NiAg2In (space group P3m1) | r2SCAN meta-GGA | density of states within about 0.2 eV of the Fermi level 0.505 states/eV per atom | mean Fermi velocity 5.767 10⁵ m/s
SrZrSi2 (space group Amm2) | PET-OMat-S (machine-learned potential) | bulk modulus 53 GPa
SnSi5C6 (space group Cm), -2.4% equibiaxial strain in (001) | HSE06 hybrid DFT | computed smallest direct gap 3.515 eV
Ti3Ta2VN6 (space group Amm2) | DFT-LDA | density of states within about 0.4 eV of the Fermi level 0.454 states/eV per atom
TiZrBi2Br2, sheet | GGA-PBE | work function 4.3 eV
ZrTi3Si8 (space group Amm2), +0.8% uniaxial strain along [010] | DFT-LDA | density of states within about 0.4 eV of the Fermi level 0.306 states/eV per atom
zirconium(IV) carbide (space group Fm-3m), keeping the ZrN lattice | GGA-PBE | density of states within about 0.2 eV of the Fermi level 0.142 states/eV per atom | shear modulus (Hill average) 192.5 GPa | Young's modulus (Hill average) 473.1 GPa | elastic constant C11 615.0 GPa | elastic constant C12 129.3 GPa | elastic constant C44 164.7 GPa [experimental value: unstrained ZrC (Fm-3m): shear modulus 172 GPa (single crystal, 298 K, carbon-deficient, C/Zr 0.94-0.89), Young's modulus 402 GPa; unstrained ZrC (cubic, Fm-3m): C11 472 GPa (single crystal, 298 K); unstrained ZrC (rock salt, Fm-3m): C12 98.7 GPa (single crystal), C44 159.3 GPa (single crystal)]
HfNb2N3 (space group P4/mmm), at 6 GPa | r2SCAN meta-GGA | density of states within about 0.4 eV of the Fermi level 0.424 states/eV per atom
Cs2BiPO4 (space group C2) | GGA-PBEsol | formation energy -1.4 eV per atom
Y2TaNbO8 (space group C222), +2.4% uniaxial deformation along [001] | PET-MAD-S 1.6+D3(BJ) (machine-learned potential) | volume 15 Å³ per atom
zirconium(IV) silicate (space group P4/nbm), sheared by +3% between the [100] and [001] axes | GGA-PBE (remark: doubtful) | hole mass (harmonic mean over directions) 1.940 m_e
Al3As2Sb (space group P3m1) | PET-OMat-S (machine-learned potential) | volume 26 Å³ per atom
SnSSe (space group P-3m1) | PBE+D3(BJ) | lattice constant a 3.754 Å | lattice constant c 11.81 Å | density 5.291 g/cm³ | mean distance to the nearest neighbour 2.642 Å | shortest distance from S to its first shell of neighbours 2.611 Å | longest distance from S to its first shell of neighbours 2.611 Å [experimental value: a = 3.716 Å (CdI2 type (C6))]
Ni2CuSn (space group Ama2), +2.4% equibiaxial strain in (001) | GGA-PBE | computed band gap 0.0 eV
copper antimony ditelluride (space group R3m) | LAK | density of states within about 0.2 eV of the Fermi level 0.302 states/eV per atom | mean Fermi velocity 3.725 10⁵ m/s
alpha-alane (aluminum trihydride), +1% uniaxial deformation along [0001] | r2SCAN meta-GGA | volume 8 Å³ per atom [experimental value: unstrained AlH3 (Pnnm): volume 9.52 Å³/atom (293 K, diffraction)]
titanium disilicide (space group Fm-3m) | GGA-PBEsol | density of states at the Fermi level 1.250 states/eV per atom | mean Fermi velocity 3.139 10⁵ m/s
Ti3VS8 (space group P2/m) | PBE+D3(BJ) | volume 17 Å³ per atom
Ag3SbO4 (space group P-43n) | GGA-PBE (remark: doubtful) | formation energy -0.5 eV per atom
cubic lead(II) titanate (space group Pm-3m), initial space group: Pm-3m | AM05 | computed smallest direct gap 1.566 eV
BaCaTi2O6 (space group Fm-3m) | GGA-PBE | computed band gap 1.9 eV
pyrochlore silver metaantimonate | GGA-PBE | formation energy -0.9 eV per atom
Ti2Ag (space group I4/mmm), -1% equibiaxial strain in (001) | r2SCAN meta-GGA | density of states within about 0.2 eV of the Fermi level 0.641 states/eV per atom | mean Fermi velocity 3.658 10⁵ m/s | energy relative to the unstrained cell 1.036 meV/atom | mean in-plane stress, positive in tension -0.907 GPa
Na2CoGeO4 (space group Pmn21) | GGA-PBEsol | computed band gap 0.2 eV